Calculated properties

crystal, symmetry, case, method, remark, highest zone-center phonon frequency [cm⁻¹], experiment
FeCd2, Cmcm, -, SevenNet-0 (machine-learned potential), without LO-TO splitting, 181, -
In4Co4BiSb3, P-43m, +1% uniaxial strain along [110], DFT-PBEsol, without LO-TO splitting, 199, -
Ti2Zn2NiCuAl2, P-4m2, -, SevenNet-l3i5 (machine-learned potential), without LO-TO splitting, 309, -
CaAuSb, P63mc, -, DFT-r2SCAN, without LO-TO splitting, 211, -
ZrSnPtS6, P3m1, shear strain of +0.75% between the [1-100] and [0001] directions, HSE06+D3(BJ), without LO-TO splitting, 384, -
NiCu2Sn2, P-6m2, shear strain of +3.6% between the [1-100] and [0001] directions, DFT-PBEsol, without LO-TO splitting, 249, -
c-boron arsenide, -, at 6 GPa, AM05, without LO-TO splitting, 722, "BAs (zinc blende, F-43m) at ambient pressure: highest zone-centre phonon 697.7 cm⁻¹ (single crystal, Raman spectroscopy)"
Hf4NbWAl6, C2/m, -, DFT-PBEsol, without LO-TO splitting, 321, -